Calculated properties

## pre-perovskite PbTiO$_3$ in I4/m, No. 87, holes in the valence band
r2SCAN with spin–orbit coupling results
Seebeck coefficient at 600 K (doping 1e+18 per cm³): 701 μV/K
Seebeck coefficient at 600 K (doping 1e+19 per cm³): 504 μV/K
Seebeck coefficient at 600 K (doping 1e+20 per cm³): 315 μV/K
Seebeck coefficient at 600 K (doping 1e+21 per cm³): 168 μV/K

## Na$_3$VO$_4$·3H$_2$O in R3, No. 146, for T = 300 K
r²SCAN results
lattice thermal conductivity: 1.7 W/(m K)
isotopically pure lattice thermal conductivity: 1.7 W/(m K)
lattice thermal conductivity in 100 nm grains: 1.6 W/(m K)
lattice thermal diffusivity: 0.64 mm²/s
isochoric heat capacity: 2.63 MJ/(m³ K)
heat capacity weighted anharmonic linewidth percent of frequency: 4.7

## LaPdTl in P-62m, No. 189
r²SCAN results
superconducting temperature at other mu star (0.10): 2.6 K
superconducting temperature at other mu star (0.16): 1.2 K

## LaZrF$_7$ in P2$_1$, No. 4
r²SCAN results
refractive indices for light polarised (at θ = 78° from z and φ = 0° from x): 1.485
refractive indices for light polarised (along b): 1.486
refractive indices for light polarised (along c): 1.494

## LiLaP$_4$O$_{12}$ in C2/c, No. 15
r²SCAN results
strongest infrared line: 1231 cm-1
strongest infrared line's intensity: 2781 km/mol
total infrared intensity: 13730 km/mol
highest polar longitudinal frequency: 1328 cm-1

## SrZnPF in P4/nmm, at 600 K
r²SCAN results
lattice thermal conductivity within one 100 nm grain (a): 2.7 W/(m K)
lattice thermal conductivity within one 100 nm grain (b): 2.7 W/(m K)
lattice thermal conductivity within one 100 nm grain (c): 1.5 W/(m K)

## C$_{12}$H$_{14}$O$_{16}$Zn$_3$ in P-1, No. 2, holes in the valence band
HSE06 with spin–orbit coupling results
remark: The holes are so heavy that they may hop rather than move in bands, which the calculation assumes
Seebeck coefficient at 300 K (doping 1e+18 per cm³): 729 μV/K
Seebeck coefficient at 300 K (doping 1e+19 per cm³): 531 μV/K
Seebeck coefficient at 300 K (doping 1e+20 per cm³): 331 μV/K
Seebeck coefficient at 300 K (doping 1e+21 per cm³): 119 μV/K

## AgCuCdGeSe$_4$ in I-4, No. 82, for T = 300 K
r2SCAN+rVV10 results
frequency below which heat is carried (50%): 25 cm-1
frequency below which heat is carried (90%): 92 cm-1

## Ag2CuPTe4 in I-4, tetragonal, 300 K
r2SCAN+rVV10 results
lattice thermal conductivity (a): 0.52 W/(m K)
lattice thermal conductivity (b): 0.52 W/(m K)
lattice thermal conductivity (c): 0.52 W/(m K)

## orthorhombic I
r2SCAN+rVV10 results
remark: has imaginary modes; without LO-TO splitting
top optical phonon: 174 cm⁻¹
measured: highest zone-centre phonon 189.7 cm⁻¹ (Raman spectroscopy)

## Ag$_3$Hg$_2$In$_3$Te$_8$ in P-4, No. 81, free carriers (electrons)
r2SCAN with spin–orbit coupling results
remark: The undoped crystal's own electrons and holes change the coefficient by 10 μV/K or more up to 10¹⁸ per cm³ at 600 K and up to 10¹⁹ at 900 K, and the second set's often at heavier doping and lower temperature too. Those values hang on the gap, and on giving electrons and holes the same relaxation time. r2SCAN usually makes a gap too narrow. HSE06 gives these bands a gap of 0.48 eV
highest power factor over relaxation time (with a coefficient of at least 100 microvolt per K, 300 K): 0.51 ×10¹⁰ W/(m K² s)
highest power factor over relaxation time (with a coefficient of at least 100 microvolt per K, 600 K): 1.9 ×10¹⁰ W/(m K² s)

## PdBi in P63/mmc
r²SCAN results
phonon energy below which half of the resistivity at 77 K lies: 7.1 meV